Crystal	Space group	Case	Theory	Remark	Result	experiment
Sr2AuZn3	Fmmm	Ga substituting for Zn (site 2 of 2), 1 in 18	HSE06	-	energy of substitution -0.46 eV	-
W2ReO9	Cmmm, #65	Ta_W, 1 in 4	r2SCAN	-	unit cell dimension a 7.440 Å; cell length b 12.79 Å; cell parameter along the c axis 3.808 Å; average distance from the impurity site to the 6 nearest atoms 1.963 Å; relative variation of the volume per atom 1.144 %	-
Pt2SSe3	Pm, #6	2D sheet, 2 layers	vdW-DF2	-	calculated minimum direct band gap 0.881 eV	-
SrPt4Ge12	Im-3	Ga substituting for Ge, 1 in 24	HSE06	doubtful: this method may have relaxed the cell to another structure than the given one	DOS within ~0.4 eV of EF 0.397 states/eV per atom	-
TiPd2	I4/mmm, #139	-	HSE06	-	DOS within ~0.4 eV of EF 0.429 states/eV per atom	-
Mo4AlSi3Ge4	Imm2, #44	-	HSE06	-	calculated E_gap 0.00 eV	-
MgZr3N	Cmcm	neutral Zr-on-Mg antisite, 30-atom cell	r2SCAN	-	average outward displacement of the defect's nearest neighbors -0.003 Å; largest displacement of a host atom 0.086 Å	-
WZ indium(III) arsenide	-	Ta_In, 6.25% Ta	HSE06	doubtful: the moment doesn't fit the electron count, so bands are partly filled on this k-mesh	calculated width of the largest electronic gap close to EF 0.545 eV; calculated ε(lowest unoccupied) − ε(highest occupied) 0.000 eV; total spin moment per cell 1.75 μB; largest local spin magnetic moment μ_spin 1.077 μB	InAs (wurtzite, P63mc): band gap 0.48 eV (nanostructure, 10 K, polarized photocurrent spectroscopy)
NiRhF6	R-3, #148	-	r2SCAN	-	unit cell dimension a 4.916 Å; cell parameter along the c axis 13.47 Å; volumetric mass density 4.869 g cm⁻³; average nearest-neighbor distance 1.932 Å; shortest nearest-neighbor distance 1.927 Å	-
TaW2B4	Immm, #71	-	PBEsol	-	ΔHf -0.55 eV/atom	-
Fr3As	P63/mmc, #194	neutral V_As, 24-atom cell	r2SCAN	-	DOS within ~0.4 eV of EF 0.385 states/eV per atom	-
Rh3Pt12Cu	P4/mmm, #123	-	PBEsol+SOC	-	DOS within ~0.4 eV of EF 1.339 states/eV per atom	-
Ta4Ir(100) surface	I4/m, #87	3.6 Å film	BEEF-vdW	doubtful	DOS within ~0.2 eV of EF 0.959 states/eV per atom	-
ScNi2Al2	P4/nmm	(100) surface, 5.7 Å film	vdW-DF-cx	-	DOS within ~0.2 eV of EF 0.778 states/eV per atom	-
MgSc2Sn2(100) surface	P4/mbm, #127	11.1 Å film	r2SCAN	-	work function φ 3.36 eV	-
Cd6S5Te	C2	(100) surface, 18.9 Å film	r2SCAN	-	average nearest-neighbor distance 2.542 Å; film thickness t from the outermost nuclear positions 17.27 Å; shortest nearest-neighbor distance 2.463 Å	-
NaTl3Br4	Cmmm, #65	neutral V_Na, 32-atom cell	r2SCAN	-	average outward displacement of the defect's nearest neighbors 0.260 Å; largest displacement of a host atom 0.313 Å	-
FeCu8	I4/mmm	(110) surface, 10.7 Å film	EV93	not the ground state	DOS within ~0.2 eV of EF 0.604 states/eV per atom; spin polarization ratio near the Fermi energy -48.35 %; largest local spin magnetic moment μ_spin 2.824 μB	-
PtTe	P63/mmc	(10-10) surface, 7.3 Å film	PET-OMat-S (machine-learned potential)	-	specific surface energy 0.27 J/m^2	-
Ni6Zn2C	P4/mmm, #123	neutral V_Ni (12-fold site), 36-atom cell, from the pure elements	HSE06	doubtful: it includes the strain energy of another functional's geometry	defect formation energy 1.32 eV	-
Ta3NbSe3S3	Pm, #6	-	PBEsol	-	ΔHf -0.98 eV/atom	-
D019 Ti3Sn	P63/mmc	Nb substituting for Sn, 1 in 6	LDA	-	DOS within ~0.4 eV of EF 1.292 states/eV per atom	-
Nb9TeSe5	Fmm2, #42	-	r2SCAN+D3(BJ)	-	mixing energy relative to Nb3Te2 and Nb3Se2 in the I4/mmm structure 3.646 meV atom⁻¹	-
FeSnPb	Ima2	-	r2SCAN	doubtful	mixing energy relative to FeSn2 and FePb2 in the I4/mcm structure 27.43 meV atom⁻¹	-